Calculated properties

Cd2MnNpO6 (R-3) by r2SCAN+U -> electron effective mass in the ab plane 3.4 m_0, effective electron mass in the c direction 2.9 m_0
NiNpMoO6 (P-31c) by r2SCAN+U -> electron effective mass in the ab plane 4.1 m_0, effective electron mass in the c direction 2.4 m_0
Ba4CoTi2O10 (Cmce) by r2SCAN+U -> me* along a 7.6 m_0
Li2PrCoH8 (P-3m1) by r2SCAN -> electron effective mass in the ab plane 0.82 m_0, effective electron mass in the c direction 0.47 m_0
Zn2PdO4 (Imma) by r2SCAN -> effective electron mass in the c direction 0.43 m_0, me* along a 0.46 m_0, effective electron mass in the b direction 0.61 m_0
Mg5MnO6 (C2/m) by r2SCAN+U -> effective electron mass in the b direction 0.36 m_0, me* perpendicular to that axis 0.37 m_0
Ba2CaMg3F12 (R-3m) by r2SCAN -> electron effective mass in the ab plane 0.52 m_0, effective electron mass in the c direction 0.53 m_0
Bi2Te3 (bismuth telluride) (R3m) by r2SCAN+rVV10 -> electron effective mass in the ab plane 0.10 m_0, effective electron mass in the c direction 0.36 m_0 [experimental value: Bi2Te3 (rhombohedral tetradymite, R-3m): electron mass = 0.25 m_e (single crystal, in the basal plane, 300 K, time-resolved ARPES); Bi2Te3 (tetradymite, R-3m): electron mass = 0.58 m_e (density-of-states)]
K2IrAgH6 (P-3m1) by r2SCAN -> electron effective mass in the ab plane 0.78 m_0, effective electron mass in the c direction 0.55 m_0
RbHSeO4 (rubidium hydrogen selenate) (P1) by r2SCAN -> me* along a 0.61 m_0, electron effective mass at 12° from c* 0.67 m_0, effective electron mass at 10° to the b* axis 0.69 m_0
C5H9N3O2 (P21/c) by r2SCAN+rVV10 -> me* along a 1.0 m_0, effective electron mass in the b direction 3.1 m_0, out-of-plane (⊥ ab) electron effective mass m* 33 m_0
Sb2Se3 (antimony selenide) (P21/m) by r2SCAN+rVV10 -> effective electron mass in the b direction 0.14 m_0, electron effective mass at 31° from c* 0.21 m_0, effective mass of electrons at an angle of 31° to the crystallographic a axis 0.39 m_0 [experimental value: Sb2Se3 (Pnma): electron mass = 2.2 m_e]
Ca4PS2Br (P2/m) by r2SCAN -> effective electron mass in the b direction 0.32 m_0, effective mass of electrons in the [101] direction 0.34 m_0, effective mass of electrons in the [10−1] direction 1.5 m_0
SrFe3Cr9O19 (P63/mmc) by r2SCAN+U -> electron effective mass in the ab plane 3.8 m_0
C14H12Br2CoO6 (C2/c) by r2SCAN+rVV10 -> effective electron mass in the b direction 2.2 m_0, effective mass of electrons at an angle of 2° to the crystallographic a axis 4.9 m_0
C4H18N2O9P2Zn (P-1) by r2SCAN+rVV10 -> effective mass of conduction electrons along a direction inclined 20° to the reciprocal lattice vector a* 0.89 m_0, me* at 26° from b 0.95 m_0, electron effective mass at 21° from c* 1.3 m_0